DFT results

Q: What does hybrid DFT (HSE06) give for bismuth tribromide (C2/m)?
A: The calculated bandgap is 3.45 eV.

Task: estimate the hybrid DFT (HSE06) result for TaO2 (I41/a).
Answer: calculated bandgap 1.12 eV
Experiment gives TaO2 (P42/mnm) a band gap of 0.3 eV (film, spectroscopic ellipsometry).

Q: What does hybrid DFT (HSE06) give for MnTeSe₄ (P2/m)?
A: The calculated bandgap is 0.00 eV.

Task: estimate the DFT (r2SCAN) result for KPtNpS₃ (Cmcm).
Answer: calculated bandgap 0.00 eV

Task: estimate the hybrid DFT (HSE06) result for Cs₅TcO₄F₂ (Amm2).
Answer: calculated bandgap 2.44 eV

Q: What does r2SCAN+rVV10 give for La₆As₂PCl₃ (C2/m)?
A: The calculated bandgap is 0.00 eV.

Q: What does hybrid DFT (HSE06) give for La₄As₂N₂Se (C2/m)?
A: The calculated bandgap is 0.24 eV.

Task: estimate the hybrid DFT (HSE06) result for RbYNiS₃ (P2₁/m).
Answer: calculated bandgap 1.79 eV

Task: estimate the hybrid DFT (HSE06) result for NaBi₂MnO₆ (R3).
Answer: calculated bandgap 1.27 eV

Task: estimate the DFT (r2SCAN) result for Ba₂Pd₄AgSb₃ (P-4m2).
Answer: calculated bandgap 0.00 eV

Q: What does hybrid DFT (HSE06) give for AgSeF₅ (Pnma)?
A: The calculated bandgap is 5.25 eV.

Q: What does hybrid DFT (HSE06) give for cesium tetrachloroferrate(III) (Pnma)?
A: The calculated bandgap is 3.70 eV.